| compound | symmetry | case | method | cell volume per atom [Å³/atom] | measured |
|---|---|---|---|---|---|
| AlVO3 | Pnma | - | PBEsol | 8.8 | - |
| BiVSe4 | P21/m | started as P21/m | LDA | 27.5 | - |
| Li2MnF4 | Cmmm | -2% biaxial strain in the (001) plane | MACE-MPA-0 (machine-learned potential) | 11.9 | - |
| ZrGeO4 | P4/nbm | - | MACE-MPA-0+D3(BJ) (machine-learned potential) | 10.6 | ZrGeO4 (I41/a): volume 10.41 Å³/atom (diffraction) |